{"compound": "Zr3RhZn3Ge2", "space_group": "P-62m", "method": "HSEsol+SOC", "calculated bandgap [eV]": 0.00}
{"compound": "CaSiF6", "space_group": "Fm-3m", "method": "r²SCAN", "atomic volume [Å^3/atom]": 15.2}
{"compound": "tetragonal HfO2", "system": "pressure: 7.5 GPa", "method": "r²SCAN", "lattice constant a [Å]": 3.530, "lattice parameter c [Å]": 5.088, "crystal density [g/cm³]": 11.03, "mean NN distance [Å]": 2.049, "minimum distance from Hf to its nearest neighbors [Å]": 2.049, "distance from Hf to its farthest first-shell neighbor [Å]": 2.049, "expt.": "HfO2 (phase not stated) at ambient pressure: density = 10.108 g/cm³ (X-ray diffraction)"}
{"compound": "SnGa2S", "space_group": "I-42d", "method": "r²SCAN", "ΔE_f [eV/atom]": -0.29}
{"compound": "YKTe2", "space_group": "P-3m1", "method": "PBEsol", "bulk elastic modulus [GPa]": 30}
{"compound": "ordered Cd0.6Zn0.4Se0.4Te0.6", "space_group": "R3m", "method": "LDA", "remark": "doubtful: the gap is so narrow that the bands may be crossed or inverted", "calculated bandgap [eV]": 0.11}
{"compound": "bct Si", "space_group": "I4/mmm", "system": "pressure: 2 GPa", "method": "GW (G0W0 from r2SCAN)", "calculated bandgap [eV]": 0.75, "expt.": "Si (diamond cubic, Fd-3m) at ambient pressure: band gap = 1.1 eV"}
{"compound": "AsSCl", "space_group": "P3m1", "method": "rev-vdW-DF2", "bulk elastic modulus [GPa]": 31}
{"compound": "Ni3Co", "space_group": "I4/mmm", "method": "PBEsol+DMFT", "highest long-lived on-site d-electron moment in the paramagnetic (PM) phase [Bohr magnetons]": 1.314, "largest instantaneous d-shell magnetic moment [Bohr magnetons]": 1.763, "m*/m_band": 2.700}
{"compound": "AlGa5InSb7", "space_group": "R3m", "method": "PET-OMat-S+D3(BJ) (machine-learned potential)", "ΔE_f [eV/atom]": -0.06}
{"compound": "Sc2OSeF2", "space_group": "R-3m", "system": "on the lattice of Lu2OSeF2", "method": "r²SCAN", "lowest zone-centre optic mode frequency (negative when imaginary) [cm-1]": 57.11, "mean clamped-ion dielectric constant": 6.026, "static refractive index n(0) averaged over directions": 2.455}
{"compound": "IrCoGe2", "space_group": "Pmn21", "system": "+1% [010] uniaxial strain", "method": "HSE06", "remark": "doubtful: it relaxed to a cell whose proportions differ from the given one's by over 8%", "lowest zone-centre optic mode frequency (negative when imaginary) [cm-1]": 85.25}
{"compound": "Cd3Au2Zn", "space_group": "P4/mmm", "method": "PET-OMAD-S (machine-learned potential)", "atomic volume [Å^3/atom]": 18.1}
{"compound": "Al5Ga2As7", "space_group": "R3m", "method": "PET-OMat-S+D3(BJ) (machine-learned potential)", "Voigt–Reuss–Hill shear modulus [GPa]": 39.55, "VRH-averaged elastic modulus E [GPa]": 100.1, "Poisson's ratio from the Hill-averaged bulk and shear moduli": 0.266, "empirical Vickers hardness estimate [GPa]": 5.972, "v_L (polycrystal) [km s⁻¹]": 5.465, "polycrystalline shear wave velocity [km s⁻¹]": 3.087}
{"compound": "Cs2SiF6", "space_group": "Fm-3m", "method": "PBEsol", "atomic volume [Å^3/atom]": 19.1, "expt.": "volume = 19.52 Å³/atom (diffraction)"}
{"compound": "ordered Mg0.4Zn0.4Cd0.2S", "space_group": "Cm", "method": "r²SCAN", "ΔE_f [eV/atom]": -1.22}